| compound | symmetry | case | expt. | method | calculated band gap Eg [eV] |
|---|---|---|---|---|---|
| monoclinic HfO5W | Pc | - | - | GGA-PBE | 0.94 |
| trigonal Cd5HgS6 | P3m1 | [0001]–[11-20] shear strain: +1.12% | - | LDA | 0.47 |
| orthorhombic NiSi2Zr | Pmn2_1 | - | - | r²SCAN | 0.00 |
| cubic O2Pr | - | - | band gap = 2.0 eV (fluorite, powder, diffuse reflectance) | PBEsol+U | 0.00 |
| orthorhombic Sb2Se | Cmce | 6 GPa | - | GGA-PBEsol | 0.00 |
| tetragonal BiK2Mg2Sb | P4mm | - | - | GW (G0W0 from PBE) | 1.12 |
| InBPSb | Pmm2 | - | - | AM05 | 0.00 |
| trigonal Te | P3121 | at 8 GPa | Te (P3121) at ambient pressure: band gap = 0.34 eV (crystalline Te) | PBE0 | 0.00 |
| orthorhombic HfO4Sn | Cmmm | - | - | GW (G0W0 from PBE) | 3.73 |
| Zn4SSe2Te | P3m1 | - | - | AM05 | 0.49 |
| orthorhombic MoS4Se4W3 | Pmm2 | +2% biaxial strain in (010), no Poisson relaxation | - | HSE06@PBE | 0.95 |
| rhombohedral CdCl2 | R-3m | +1.5% axial strain along [1-100] at fixed cross-section | unstrained CdCl2 (R-3m): band gap = 6.4 eV (single crystal, near-normal-incidence reflectance) | PBE+D3(BJ) | 3.38 |